First-principles data

TiMoC, (11-20) film, about 8 Å thick, with Hf for the outermost Ti; MS-PBEl; calculated band gap: 0.00 eV
Ca2Cu4Ga3Si (P-4m2, no. 115); SOGGA (remark: doubtful: it includes the strain energy of another functional's geometry); formation energy: -0.31 eV/atom
NbPt2, film with its surfaces parallel to the (110) planes, thickness ≈ 10 Å, Ta substituted for the outermost Nb; DFT (r2SCAN); work function: 4.94 eV
Pd2AsTe, film with its surfaces parallel to the (11-20) planes, thickness ≈ 8 Å, S substituted for the outermost Te; TM (remark: doubtful); density of states within about 0.2 eV of the Fermi level: 0.451 states/eV per atom
YRu2CP (C2/c, no. 15), Sr_Y, 1 of 6 replaced; SevenNet-0 (machine-learned potential); substitution energy: 1.36 eV
L21 ScPd2In(110), film thickness 4.6 Å; r2SCAN+SOC (remark: doubtful: it includes the strain energy of another functional's geometry); surface energy: 1.20 J/m2
Ga7PAs2Sb4 (Imm2, no. 44), Sb_As^{0} (site 1 of 2), cell size N_atoms = 28; DFT (r2SCAN); calculated widest gap near the Fermi level: 0.553 eV; calculated gap between filled and empty levels: 0.553 eV
WRuO4(100) (Cmmm, no. 65), film thickness 10.2 Å; DFT (PBEsol); density of states within about 0.2 eV of the Fermi level: 0.606 states/eV per atom
RuRh3(100) (I4/mmm, no. 139), film thickness 5.7 Å; hybrid DFT (HSE06); work function: 4.85 eV
NaSnF2Cl (P21/m, no. 11), V_Cl^{0}, vs. pure elements, 30 atoms/cell; optPBE-vdW (remark: doubtful: it includes the strain energy of another functional's geometry); formation energy: 3.70 eV
Sc4GeS3(100) (I4/mmm, no. 139), film thickness 7.8 Å; DFT (PBEsol); surface energy: 0.71 J/m2
6R-tantalum(IV) selenide, W_Ta (site 1 of 2), 1 of 8 replaced; DFT (PBEsol); density of states within about 0.4 eV of the Fermi level: 0.588 states/eV per atom
Rh2Ga2Ge (P-3m1); MACE-MPA-0 (machine-learned potential); bulk modulus: 142 GPa
FrTl2Cl3(100) (I4/mmm, no. 139), film thickness 9.4 Å; r2SCAN+SOC; ionization energy: 5.65 eV
SrMgIn3 (I-4m2), (100) surface, 7.0 Å film; DFT (r2SCAN); mean distance to the nearest neighbour: 3.035 Å; distance between the film's outermost nuclei: 5.306 Å; shortest distance between two atoms: 2.873 Å
Fr2CuF5 (P4/mmm), neutral F vacancy (5-fold site), 32-atom cell; hybrid DFT (HSE06); density of states within about 0.4 eV of the Fermi level: 0.014 states/eV per atom; net spin moment of the cell: 7 μB; largest spin moment on one atom: 1.276 μB
CrCu7 (Fm-3m, no. 225), Fe_Cr, 1 of 4 replaced; PBEsol+DMFT; largest lasting moment of a d shell in the paramagnet: 4.040 μB; largest instantaneous moment of a d shell: 4.163 μB
Pt7Cu4 (P-1), neutral Cu-on-Pt antisite (site 2 of 4), 33-atom cell; BEEF-vdW; density of states within about 0.4 eV of the Fermi level: 0.851 states/eV per atom
ScFeCo2Sb2(010) (Pmn21, no. 31), film thickness 8.2 Å; DFT (PBEsol); surface energy: 1.56 J/m2
SrCuInS3 (Cmcm, no. 63), As_S (6-fold site), 1 of 18 replaced; DFT (r2SCAN); lattice constant a: 3.890 Å; lattice constant b: 12.87 Å; lattice constant c: 10.11 Å; mean distance from the doped site to its 2 nearest neighbours: 2.415 Å; change in volume per atom: 1.123 %
CuSbTe (P213, no. 198), Cl_Te, 1 of 8 replaced; hybrid DFT (HSE06); density of states within about 0.4 eV of the Fermi level: 0.419 states/eV per atom
Ta2NbCN2 (P3m1, no. 156), B_N (next to 6 Ta), 1 of 8 replaced; r2SCAN+rVV10; density of states within about 0.4 eV of the Fermi level: 0.497 states/eV per atom
Y2AuP2O (C2/m), (110) surface, 3.8 Å film; SG4; electron affinity: 4.30 eV
VPtSe3Te (Pm), sheet, 1 layer; rVV10; net magnetic moment: 0.15 μB/atom
chromium tetraboride (Immm, no. 71); DFT (r2SCAN); volume: 7.4 Å³/atom; vs experiment: volume = 7.48 Å³/atom (293 K, diffraction)
Zr4ZnGaC2(11-20) (P-6m2, no. 187), film thickness 8.2 Å; hybrid DFT (HSE06); work function: 2.90 eV
Sr2BiF2, film with its surfaces parallel to the (101) planes, ~8 Å thick, indexed on the ordered crystal's axes; hybrid DFT (HSE06); calculated band gap: 0.00 eV
ordered ZnIn1.5Al0.5O4 (R-3m, no. 166), Pb_In, 1 of 6 replaced; r2SCAN+rVV10 (remark: doubtful: it includes the strain energy of another functional's geometry); substitution energy: 3.25 eV
LiFeAl2O6 (C2/m, no. 12); DFT (r2SCAN) (remark: not the ground state); formation energy: -2.36 eV/atom
Y2RuAgC (P4/mmm, no. 123), Ta_Y, 1 of 12 replaced; r2SCAN+SOC; density of states within about 0.4 eV of the Fermi level: 0.413 states/eV per atom
SrReO3 (C2/m), (110) surface, 15.6 Å film; DFT-LDA; calculated band gap: 0.54 eV
barium monoxide(10-10) (P63/mmc, no. 194), film thickness 3.9 Å; hybrid DFT (HSE06); mean distance to the nearest neighbour: 2.484 Å; distance between the film's outermost nuclei: 1.420 Å; shortest distance between two atoms: 2.484 Å